Simulation summary

Hf2NbSe2Te4 (P3m1) (+3% biaxial strain in the (0001) plane) was studied in HSE06+D3(BJ), where its theoretical band gap equals 0.00 eV.
When ZnO2 (Pa-3) is measured, the band gap is 4.6 eV (nanostructure, optical absorption). Within RS-DDH, cubic zinc peroxide (uniaxial [111] strain of -3%) (remark: doubtful: the k-points may have missed a band edge, or a crossing of bands) is found to have a theoretical band gap of 5.19 eV.
Within HSE06, AgFr2Cl6 (Fm-3m) (external pressure of 3 GPa) is found to have a theoretical band gap of 0.00 eV.
Within optB88-vdW, monoclinic Pt3Si is found to have a theoretical band gap of 0.00 eV.
Fe2Te (C2/m) was studied in SCAN+rVV10, where its theoretical band gap equals 0.00 eV.
Within HSE06, In4Al2Sb3As3 (P-4m2) is found to have a theoretical band gap of 0.39 eV.
Within GW (G₀W₀@HSE06), Ag4C4N4Te3S (Pm) (+4.5% biaxial strain in (001), no Poisson relaxation) is found to have a theoretical band gap of 3.33 eV.
Within HSE06, Fe5ZrHf4 (P4/mmm) is found to have a theoretical band gap of 0.00 eV.
AlCa3N3 (Cmcm) (fixed Ca3MnN3 cell) was studied in HSE06, where its theoretical band gap equals 1.26 eV.
When AgGaTe2 (I-42d) is measured, the band gap is 1.32 eV. chalcopyrite silver gallium telluride was studied in HSE06@PBE, where its theoretical band gap equals 1.08 eV.
Within HSE06, CuPbSbTe3 (P21/m) is found to have a theoretical band gap of 0.48 eV.
WV6Si (Pm-3) was studied in r2SCAN, where its theoretical band gap equals 0.00 eV.
HfZr3CN3 (P4/mmm) was studied in MS-PBEl, where its theoretical band gap equals 0.00 eV.
Within SCAN+rVV10, manganese dicyanamide (MnC4N6) (P42/mnm) (remark: not the ground state) is found to have a theoretical band gap of 2.23 eV.
Hg2ZnS2Se (C2) was studied in r2SCAN0 (remark: doubtful: it relaxed to a cell whose proportions differ from the given one's by over 8%), where its theoretical band gap equals 2.95 eV.
Ni3Mn3Fe (R3m) (uniaxial [0001] strain of -0.8%) was studied in r2SCAN, where its theoretical band gap equals 0.00 eV.
TiCaN2 (I-42d) was studied in HSE06, where its theoretical band gap equals 3.82 eV.
Within HSE06, tungsten difluoride dioxide (WO2F2) (Cmcm) is found to have a theoretical band gap of 3.93 eV.
Nb2TaBa4LiO12 (I4/mmm) was studied in GW (G₀W₀@r2SCAN), where its theoretical band gap equals 4.19 eV.
Within DSH, CBr2Se4 (Pna21) (+1.5% strain along [010], no Poisson relaxation) is found to have a theoretical band gap of 3.03 eV.
Within HSE06, Ga2RuNiZr8 (P422) is found to have a theoretical band gap of 0.00 eV.
Within PBEsol, spinel nickel germanate is found to have a theoretical band gap of 0.60 eV.
Within PBEsol, Al6CuIr2Pt3 (Cmmm) (fixed Pt3Ni2CuAl6 cell) is found to have a theoretical band gap of 0.00 eV.
ZnCd2S2Te (P3m1) (+1.5% strain along [1-100], no Poisson relaxation) was studied in HSE12s, where its theoretical band gap equals 0.56 eV.
AlGaInTe4 (P-4) (ordering with P-4 symmetry, 67% of pairs unlike) was studied in HSEsol, where its theoretical band gap equals 0.00 eV.
AlZn2Au8 (C2/m) ((100)-plane biaxial strain: -3%) was studied in PBEsol+D3(BJ), where its theoretical band gap equals 0.00 eV.
Within LDA, Sr2SnI6 (R-3m) is found to have a theoretical band gap of 1.80 eV.
Measurements on BaTi2O5 (C2) find an optical gap of 3.4 eV (roughly, at an unstated temperature, from the optical absorption edge, on a single crystal). barium dititanate (BaTi2O5) (C2/m) was studied in HSE06, where its theoretical band gap equals 3.35 eV.
La3Al2In4 (C2/m) was studied in HSE06, where its theoretical band gap equals 0.00 eV.
BiScO4 (Cmmm) was studied in DSH, where its theoretical band gap equals 2.83 eV.
Within HSE06+D3, W2SnO8 (P-3m1) is found to have a theoretical band gap of 5.77 eV.
Within rev-vdW-DF2, tin ditelluride (SnTe2) (P63mc) ((0001)-plane biaxial strain: -2%) (remark: doubtful: it relaxed to a cell whose proportions differ from the given one's by over 8%) is found to have a theoretical band gap of 0.00 eV.